[PET-OMAD-S (machine-learned potential)] CHf3N3Zr(11-20) (space group R3m, #160), 6.5 Å film: surface energy σ = 3.0 J m-2
[PBE+D3(BJ)] antimony triselenide (space group Pnma, #62): hole effective mass m_h* harmonically averaged over directions = 0.415 m_e
[MACE-MPA-0 (machine-learned potential)] AgMgY(10-10) (space group P-62m, #189), 6.5 Å film: surface energy σ = 1.0 J m-2
[GGA-PBE] rock-salt cadmium oxide(001), 14.1 Å film (remark: doubtful: it includes the strain energy of another functional's geometry): surface energy σ = 0.5 J m-2; vs measured: CdO (Fm-3m): mean surface energy 0.5 J/m² (rough surface enthalpy from heat of dissolution of powder, heat of solution calorimetry)
[SevenNet-l3i5 (machine-learned potential)] LiAlO2 (space group Pna21): E_form = -2.7 eV per atom; vs measured: LiAlO2 (P41212): formation enthalpy -1190 kJ/mol (298 K, Kubaschewski's thermochemical tables)
[MACE-MPA-0 (machine-learned potential)] Sb2STe2, Si substituting for Sb (5-fold site) in a sheet, 1 in 12: substitution energy E_sub = 0.6 eV
[GGA-PBE] AuYZn4(11-20) (space group P6/mmm, #191), 6.6 Å film: vacuum work function = 4.1 eV
[r²SCAN] Ag2Sc(110) (space group I4/mmm, #139), 5.0 Å film: density of states N(E) averaged over approximately E_F ± 0.2 eV = 0.878 states/eV per atom
[r2SCAN+rVV10] SnGe3 (space group R3m), (11-20) surface, 4.2 Å film, hydrogen-capped: E_vac − E_VBM = 5.0 eV
[GGA-PBE] AlGaO3(11-20) (space group R3c, #161), 7.4 Å film: calculated band gap = 2.1 eV; vs measured: AlGaO3 (alloy, R-3c): band gap 6.45 eV (film, XPS energy-loss onset)
[GGA-PBE] HfMoN2 (space group P-6m2, #187): cell length a = 3.005 Å, c-axis length = 5.561 Å, mass density = 11.55 g/cm3, mean nearest-neighbor separation = 2.203 Å, shortest nearest-neighbor distance = 2.182 Å
[PBE+D3(BJ)] AsHg3ISSe3 (space group P6_3mc, #186), freestanding sheet, 1 layer (remark: doubtful): conduction band minimum below the vacuum level = 3.9 eV
[LDA] HfPtSi2(100) (space group Pmn2_1, #31), 8.2 Å film (remark: doubtful: it includes the strain energy of another functional's geometry): surface energy σ = 1.5 J m-2
[GGA-PBEsol] tetragonal tungsten disilicide, Si_W^{0} center, under -3.6% of biaxial strain in the (001) plane, 27-atom cell: average outward relaxation of the first-neighbor shell around the defect = 0.017 Å, maximum host-atom displacement = 0.022 Å
[EAM (force field)] Fe2Ni3 (space group C2/m), (100) surface, 7.2 Å film: surface energy σ = 1.7 J m-2
[GGA-PBEsol] MnSi2Ti(100) (space group Pmn2_1, #31), 5.6 Å film: density of states N(E) averaged over approximately E_F ± 0.2 eV = 0.769 states/eV per atom, spin polarization ratio near the Fermi energy = -27.64 %, largest local magnetic moment (spin contribution) = 1.779 μB